DFT results

At the PET-OMat-S (machine-learned potential) level, C15 NbCr2 in Fd-3m shows a volume per atom of 14.0 A^3/atom. In the lab, NbCr2 (Fd-3m) shows a volume of 14.13 Å³/atom (diffraction).